- InTe (space group P63/mmc): rev-vdW-DF2 B0 21 GPa [measured: InTe (I4/mcm): bulk modulus = 28.7 GPa (high-pressure diffraction)]
- wurtzite ZnSe (space group P63mc): PBE average electron effective mass 0.09 mₑ [measured: ZnSe (cubic, F-43m): electron mass = 0.17 m_e]
- Rh2O3(II)-type In2O3: vdW-DF-cx theoretical band gap Eg 0.88 eV [measured: In2O3 (Ia-3): band gap = 2.61 eV (indirect)]
- rock-salt PbS, +1.5% uniaxial strain along [110]: PET-OMAD-S (machine-learned potential) cell volume per atom 25.8 Å³ per atom [measured: unstrained PbS (Fm-3m): volume = 25.98 Å³/atom (200 K, diffraction)]
- MgCd2MnS4 (space group Pm), +3.6% shear strain between [100] and [001]: HSE06 theoretical band gap Eg 2.52 eV
- MgLa2O4 (space group #139), +0.75% shear strain between [110] and [001]: r2SCAN+D4 (remark: doubtful) hole eff. mass (directional harmonic avg.) 1.762 mₑ
- ScAlO3 (space group P63/mmc): LDA static dielectric constant ε0 16.9
- ThNi2 (space group #227): r²SCAN electronic density of states near the Fermi level (within about 0.2 eV) 1.012 states/eV per atom, VRH shear modulus G 44.01 GPa, Young's modulus (Voigt–Reuss–Hill average) 119.5 GPa, elastic constant C11 187.5 GPa, elastic constant C12 115.9 GPa, elastic constant C44 50.51 GPa
- ordered Au3Sn0.5Ge0.5 (space group #25): PBEsol formation enthalpy -0.02 eV/atom
- TaNbCr2Al2C2 (space group #156): LDA crystallographic density Dx 7.661 g/cm³, average nearest-neighbor distance 2.171 Å, lattice parameter a 2.957 Å, lattice constant c 13.05 Å, average nearest-neighbor distance at the 3-coordinate Ta site 2.152 Å
- SnPb4SeTe4 (space group #160): rev-vdW-DF2 (remark: doubtful) hole eff. mass (directional harmonic avg.) 0.101 mₑ
- SrTiO3 (space group #160), on the lattice of BaTiO3: PBE static dielectric constant ε0 49.4 [measured: SrTiO3 (Pm-3m): static permittivity = 316.3 (at room temperature, by microwave cavity resonance, on a single crystal)]